DFT results

Crystal & Symmetry & Case & Functional & Volume [Å3/atom] & observed \\
\hline
Cs4KLiFe2F12 & R-3m & - & r2SCAN+U & 17.9 & - \\
Ni$_{5}$Ga$_{3}$ & Pmm2, No. 25 & - & r2SCAN meta-GGA & 11.5 & Ni5Ga3 (Cmmm): volume = 11.92 Å³/atom (diffraction) \\
ScHfPt & Fddd & - & DFT (PBE) & 20.4 & - \\
BaRu$_{2}$C$_{2}$ & I4/mmm, No. 139 & - & r2SCAN meta-GGA & 16.4 & - \\
potassium tetrachloroborate & I4$_{1}$/a, No. 88 & - & DFT (PBE) & 29.1 & - \\
Mn$_{5}$NiGa$_{3}$ & C2/m, No. 12 & - & r2SCAN meta-GGA & 13.9 & - \\
CrOsO$_{4}$ & P$\bar{4}$2$_{1}$m, No. 113 & - & r2SCAN+U & 10.4 & - \\
MgHgF$_{4}$ & Cmmm, No. 65 & - & r2SCAN meta-GGA & 13.7 & - \\
cubic perovskite RbHgF3 & Pm-3m & - & r2SCAN+rVV10 & 18.4 & volume = 17.86 Å³/atom (diffraction) \\
Sr4BiNTe & I4mm & - & r2SCAN+rVV10 & 31.4 & - \\
Sc$_{2}$Pt$_{5}$Be$_{2}$Al & P4/mbm, No. 127 & - & r2SCAN meta-GGA & 14.5 & - \\
UCoBN & P4/nmm, No. 129 & - & r2SCAN meta-GGA & 11.3 & - \\
MnIn$_{2}$ & P4/mmm, No. 123 & - & r2SCAN meta-GGA & 22.6 & - \\
Na2LiSn & R-3m & - & r2SCAN meta-GGA & 24.2 & - \\
rock-salt scandium monophosphide & - & - & r2SCAN meta-GGA & 18.8 & volume = 18.74 Å³/atom (diffraction) \\
cubic GaMo$_{4}$S$_{8}$ & - & - & DFT (PBEsol) & 17.4 & volume = 17.77 Å³/atom (diffraction) \\
Na-jarosite (NaFe$_{3}$(SO$_{4}$)$_{2}$(OH)$_{6}$) & - & - & r2SCAN+rVV10 & 9.6 & volume = 9.81 Å³/atom (220 K, diffraction) \\
mercuric bromoiodide & Cmc2$_{1}$, No. 36 & - & r2SCAN+D4 & 37.2 & - \\
MnFeF$_{5}$ & C2/m, No. 12 & - & r2SCAN+U & 14.7 & - \\
Sm$_{2}$MgPtO$_{6}$ & P2$_{1}$/c, No. 14 & - & DFT (PBE) & 12.2 & - \\
FeNbO4 & P21212 & - & r2SCAN+rVV10 & 10.8 & FeNbO4 (P2/c): volume = 10.82 Å³/atom (diffraction) \\
GdOs$_{2}$Si$_{2}$ & I4/mmm, No. 139 & - & r2SCAN meta-GGA & 16.9 & - \\
Th2SbN2 & I4/mmm & - & r2SCAN+rVV10 & 22.5 & volume = 22.25 Å³/atom (diffraction) \\
YTa$_{2}$Si$_{2}$ & P4/mbm, No. 127 & - & DFT (PBE) & 18.3 & - \\
BaCaCo$_{4}$O$_{7}$ & P1, No. 1 & - & r2SCAN+U & 13.6 & - \\
LiLa$_{2}$BiO$_{6}$ & P2$_{1}$/c, No. 14 & - & DFT (PBE) & 14.2 & - \\
Rb$_{2}$AlH$_{3}$ & P6$_{3}$mc, No. 186 & - & r2SCAN meta-GGA & 24.3 & - \\
KYS$_{2}$ & R$\bar{3}$m, No. 166 & - & r2SCANh & 25.8 & volume = 25.54 Å³/atom (293 K, diffraction) \\
Rb$_{3}$TaTe$_{4}$ & I$\bar{4}$3m, No. 217 & no spin & DFT (PBE) & 45.0 & - \\
cubic perovskite strontium chromite & - & - & r2SCAN+U & 11.1 & - \\
RbAuMo$_{2}$F$_{6}$ & Fm$\bar{3}$m, No. 225 & - & r2SCAN+U & 15.5 & - \\
Cs2CdI4 & C2221 & - & r2SCAN+rVV10 & 48.2 & Cs2CdI4 (P21/m): volume = 48.66 Å³/atom (295 K, diffraction) \\